Simulation summary

crystal & space group & system & functional & atomic volume [Å3/atom] & measured \\
\hline
MgTe2Zn & P-4m2 & biaxial ε_∥ = +2.4%, (110) plane & PET-OMAD-S (machine-learned potential) & 31 & - \\
SbTe4V & P-6m2 & - & PBE+D3(BJ) & 27 & - \\
Co2Zr & Fd-3m & biaxial ε_∥ = +1%, (001) plane & PET-OMat-S (machine-learned potential) & 14 & unstrained Co2Zr (Fd-3m): volume = 13.89 Å³/atom (diffraction) \\
GeSi5 & P-3m1 & - & PBEsol & 20 & - \\
InCu3O2 & P2 & +3.6% biaxial strain in the (001) plane & PET-MAD-S 1.6 (machine-learned potential) & 15 & - \\
Ga3NO3 & R-3m & +1% uniaxial deformation along [11-20] & GFN1-xTB (tight binding) & 11 & - \\
GeSi2Sn & P3m1 & biaxial ε_∥ = +1.6%, (11-20) plane & GFN1-xTB (tight binding) & 25 & - \\
NbWO5 & Amm2 & - & PBEsol & 13 & - \\